Calculated properties

## AgHg2GaSe4 (I-42m)
HSE results
calculated least direct gap: 0.55 eV
density: 6.81 g/cm³
energy above competing phases: 2 meV/atom

## Li2SnSe3 (Cc)
HSE results
calculated least direct gap: 2.19 eV
calculated band gap with spin-orbit coupling: 2.11 eV

## Mg3CdTe4 (P-4m2)
HSE results
calculated least direct gap: 2.77 eV
measured: Mg3CdTe4 (alloy, F-43m): band gap = 2.8 eV (film)

## Y2TiSnO7 (Imma)
r2SCANh results
calculated least direct gap: 4.54 eV
calculated band gap with spin-orbit coupling: 4.33 eV
density: 5.68 g/cm³
energy above competing phases: 8 meV/atom

## iron(II) perrhenate (C2/m)
r2SCANh results
calculated least direct gap: 1.54 eV
density: 5.15 g/cm³

## Pb2Sb2Te5 (P-3m1)
HSE results
calculated least direct gap: 0.69 eV
calculated band gap with spin-orbit coupling: 0.13 eV

## NaBaYF6 (P3)
HSE results
calculated least direct gap: 9.25 eV
calculated band gap with spin-orbit coupling: 9.00 eV

## LiNbN2 (Pnma)
HSE results
calculated least direct gap: 2.17 eV
calculated band gap with spin-orbit coupling: 1.96 eV

## NaGaGeS4 (P21/c)
HSE results
calculated least direct gap: 3.92 eV
calculated band gap with spin-orbit coupling: 3.82 eV

## AuAsO4 (C2/c)
HSE results
calculated least direct gap: 3.79 eV

## CdTi2O5 (Cmcm)
HSE results
calculated least direct gap: 4.35 eV

## Mg7Hg9O16 (C2/m), ISPIN = 1
B3LYP results
calculated least direct gap: 3.02 eV
density: 8.05 g/cm³

## Zn2Co3O8 (P63mc)
r²SCAN results
calculated least direct gap: 0.53 eV

## MgZnB2O5 (P-1)
HSE results
calculated least direct gap: 6.42 eV
density: 3.65 g/cm³
energy above competing phases: 36 meV/atom

## LiZnCl3 (C2/m)
HSE results
calculated least direct gap: 6.09 eV

## Zn2GeSiP4 (I-4)
HSE results
calculated least direct gap: 2.09 eV
density: 3.76 g/cm³
energy above competing phases: 0 meV/atom

## SnGe4Te4Se (R3m)
HSE results
calculated least direct gap: 0.87 eV
calculated band gap with spin-orbit coupling: 0.65 eV

## scheelite-type barium molybdate (I41/a)
HSE results
calculated least direct gap: 5.58 eV
measured: optical gap = 4.47 eV (scheelite, powder, ball-milled 30 min at 850 rpm, crystallite size 27 nm, UV-Vis absorption)

## Cu3SiO4 (I-42m)
r2SCAN+U+rVV10 results
calculated least direct gap: 0.41 eV

## 24R-silicon carbide
HSE results
calculated least direct gap: 3.81 eV
measured: SiC (3C, F-43m): smallest direct gap = 6.0 eV (298 K)

## CaSnO3 (Pnma)
HSE results
calculated least direct gap: 4.29 eV

## cubic silver oxide
r²SCAN results
calculated least direct gap: 0.25 eV
measured: band gap = 1.2 eV

## thortveitite-type scandium disilicate
HSE results
calculated least direct gap: 6.57 eV
density: 3.39 g/cm³
energy above competing phases: -26 meV/atom
measured: density = 3.3 g/cm³ (thortveitite)

## KInTe2 (I4/mcm)
HSE results
calculated least direct gap: 2.01 eV
calculated band gap with spin-orbit coupling: 1.60 eV

## GdYGa2O6 (Pmc21)
HSE results
calculated least direct gap: 5.76 eV
calculated band gap with spin-orbit coupling: 5.76 eV

## Li3Mg2SbO6 (C2/m)
HSE results
calculated least direct gap: 5.86 eV
calculated band gap with spin-orbit coupling: 5.75 eV

## Mo8ClF47 (I4mm)
HSE06+D3 results
calculated least direct gap: 4.23 eV
calculated band gap with spin-orbit coupling: 4.15 eV
density: 2.75 g/cm³
energy above competing phases: 24 meV/atom

## Th3As4 (I-43d)
r2SCAN+rVV10 results
calculated least direct gap: 0.61 eV
measured: band gap = 0.43 eV (experimental value quoted from the Gmelin handbook)

## ZnBeGe2N4 (I-4)
HSE results
calculated least direct gap: 3.77 eV

## GdInBr6 (C2)
HSE results
calculated least direct gap: 3.70 eV

## half-Heusler HfCoBi
r2SCAN+rVV10 results
calculated least direct gap: 1.72 eV

## lead oxalate (P-1)
HSE results
calculated least direct gap: 4.18 eV